Calculated properties

NiFeSb₂ (P3̄m1, no. 164) | r²SCAN | formation energy -0.05 eV atom⁻¹
Li5(O2)F3 (P-1) | r²SCAN | net magnetization 0.00 μB per atom
ordered CdSiSb₀.₅As₁.₅ (C2, no. 5) | r²SCAN | CBM effective mass 0.09 m0
Rb₆HCl₃ (P3m1, no. 156) | r2SCAN, from the optical spectrum | plasma frequency of the conduction electrons 1.97 eV
Sn₃Pt₂NiMg₃ (I4̄m2, no. 119) | r²SCAN | width of the spectral range with hyperbolic behavior 0.00 eV | metric chroma (C*) 18 | CIELAB lightness 82 | a* 0.00 | CIELAB b* 18 | minimum principal-axis plasma energy ħω_p,min 5.79 eV
Ge₅Sb₂Se₈ (Cm, no. 8) | r2SCAN+rVV10 | net magnetization 0.00 μB per atom
InPbCl₃ (R3c, no. 161) | r2SCAN+rVV10 | formation energy -1.23 eV atom⁻¹
ScNi (Cmcm) | r²SCAN | cell volume per atom 16.3 A^3/atom; vs lab value: ScNi (Pm-3m): volume 15.94 Å³/atom (diffraction)
PtSe₂ (P2₁/c, no. 14) | r2SCAN+D4 | cell volume per atom 22.7 A^3/atom; vs lab value: PtSe2 (P-3m1): volume 20.18 Å³/atom (diffraction)
Sc3AsSe2I2 (Immm) | HSE06+D3 | formation energy -1.69 eV atom⁻¹
elpasolite ScNaRb₂F₆ | HSE | computed band gap 9.38 eV
CaAuBi (F-43m), temperature: 300 | scattering in proportion to the density of states in r2SCAN with spin-orbit coupling | undoped Seebeck coefficient at 300 K (scattering rate proportional to the DOS) -22 μV K⁻¹
CsCl-type HgCa (Pm3̄m, no. 221), wavelength: 633, thickness: 10 | PBEsol, from the optical spectrum | plasma frequency of the conduction electrons 6.41 eV
Ni2InSb (P-6m2) | r²SCAN | room-temperature resistivity 7.5 μΩ cm
Sn₃O₄ (Pccn, no. 56) | an independent-particle absorption spectrum (r2SCAN, shifted to HSE06's gap) | birefringence Δn at 589 nm 0.109 | 589 nm refractive index 2.30 | computed blueshift of the optical absorption onset from the electronic band gap 0.63 eV
TiCuSe₂ (P3m1, no. 156) | r²SCAN | formation energy -0.84 eV atom⁻¹